Lattice constant c: calculated and measured

Lu2O2S (P-3m1)
- calculated, r²SCAN: 6.479 Å
- calculated, HSE06: 6.496 Å
- calculated, PBEsol: 6.436 Å
- experiment: 6.486 Å (La2O3 type)
- experiment: 6.47 Å (hexagonal)
- experiment: 6.489 Å (powder XRD)

scheelite-type EuWO4
- calculated, LDA: 11.29 Å
- calculated, r²SCAN: 11.73 Å
- calculated, PBEsol: 11.55 Å
- experiment: 11.936 Å (scheelite type)

CsCeS2 (R-3m)
- calculated, PBEsol: 23.81 Å
- experiment: 24.025 Å
- experiment: 23.99 Å (α-NaFeO2 type, X-ray diffraction)

BI3 (P63/m)
- calculated, HSE06+D3: 7.698 Å
- experiment: 7.261 Å (diffraction)